## YInGa2O6 (R3)
SevenNet-l3i5+D3(BJ) (machine-learned potential) results
V/N: 11.8 Å³/atom

## Rb2PdC2 (P-3m1)
PBE results
V/N: 27.2 Å³/atom
observed: volume 26.30 Å³/atom (diffraction)

## AuCu5, (001) surface slab, ~13 Å slab cut parallel to {111} of the cubic parent structure, with Ni occupying the outermost Cu sites
WC results
average DOS within approximately ±0.2 eV of the Fermi level: 1.010 states/eV per atom
DOS spin polarization near EF: -63.03 %
largest single-site spin moment (m_max): 0.601 μ_B

## Co2HfSi2 (I4/mmm)
PBE results
average DOS within approximately ±0.2 eV of the Fermi level: 0.497 states/eV per atom